Computed values

## hexagonal La5Sn3 (P63/mcm, #193)
RPBE results
remark: doubtful: it includes the strain energy of another functional's geometry
formation energy per atom: -0.7 eV atom⁻¹

## cubic gallium nitride
DFT-PBE results
remark: without LO-TO splitting
top zone-centre optical mode: 513 cm^-1
experimental value: highest zone-centre phonon 552 cm⁻¹

## rhombohedral ordered GaP0.8As0.2 (R3m, #160), -1.6% uniaxial strain along [1-100]
DFT-PBEsol results
hole conductivity effective mass (directional harmonic mean): 0.198 m0
strain energy per atom: 2.203 meV/atom
axial stress under uniaxial loading (tensile positive): -2.138 GPa

## trigonal nickel disilicide (P-3m1, #164), on the lattice of NiAl2
DFT-PBE results
mean density of states in a window of roughly ±0.2 eV centred on E_F: 0.481 states/eV per atom

## monoclinic Pb6SSe5 (C2/m, #12), at 1 GPa
DFT-PBE results
distance from sulfur to the furthest atom in its first coordination sphere: 3.018 Å
volume change: -1.985 %

## hexagonal manganese telluride (P63/mmc, #194), +3.6% biaxial strain in the (0001) plane, other dimensions held
DFT (LDA) results
total magnetic moment per atom: 0.0 μ_B/atom

## CaCl6Mg2, 2D sheet
DFT (r2SCAN) results
EA: 2.4 eV

## zirconium nitride chloride, 2D sheet, -1.5% uniaxial strain in its plane, at right angles to a shortest lattice vector
SevenNet-0 (machine-learned potential) results
wavenumber of the lowest-lying optical phonon at the Brillouin zone centre (negative if imaginary): 98.51 cm^-1